Formula	Space group	Case	Method	Result	experiment
KSCN	No. 31	-	r²SCAN, of the electrons alone, at long wavelengths	refractive index 1.547; birefringence 0.198	KSCN (Pbcm): refractive index 1.66 (at 589 nm)
double perovskite NbScBa2O6	No. 225	-	DD-r²SCANH with spin-orbit coupling	excess of the least direct gap over the band gap by DD-r2SCANH 0.00 eV	-
Bi2PbLi2	No. 107	-	r²SCAN+rVV10	density 8.66 g/cm³; cohesive energy 2.54 eV/atom; states at Fermi level 0.34 per eV per atom	-
TmNi4In	F-43m	-	r²SCAN, at 300 K with vibrations	volume at 300 K with vibrations by r2SCAN 14.05 Å³ per atom	volume 14.25 Å³/atom (diffraction)
Al4Zn4YP8	No. 156	-	PBEsol, Reuss's bound at 300 K	Reuss bulk modulus at 300 K by PBEsol 81.3 GPa	-
CaSiC	No. 63	-	r²SCAN+rVV10	density 2.90 g/cm³; energy above competing phases 206 meV/atom; cohesive energy 5.14 eV/atom; states at Fermi level 0.14 per eV per atom	-
Lu2CI2	No. 166	-	r²SCAN+rVV10	magnetic moment 0.00 μB/atom	-
ScRbF4	No. 123	-	r²SCAN+rVV10	density 3.23 g/cm³; cohesive energy 5.31 eV/atom	-
KHoS2	R-3m	temperature: 300, carriers: holes, doping: 19	r2SCAN	mobility of holes at 300 K by AMSET along the second-best axis 22 cm²/(V s); share of polar phonons in the pure crystal's scattering of holes at 300 K 96 %; mobility with 10¹⁹ holes per cm³ at 300 K by AMSET 21 cm²/(V s); conductivity with 10¹⁹ holes per cm³ at 300 K by AMSET 34 S/cm; holes' deformation potential 2.6 eV	-
WKO3	No. 221	-	PBEsol	resistivity at 300 K 5.8 μΩ cm	-
TiCs2I6	No. 225	-	r²SCAN+rVV10	formation energy -1.33 eV/atom	-
Hg2O	P-1	temperature: 600	scattering in proportion to the density of states in r²SCAN with spin-orbit coupling	Seebeck coefficient without doping at 600 K, with scattering in proportion to the density of states -433 μV/K	-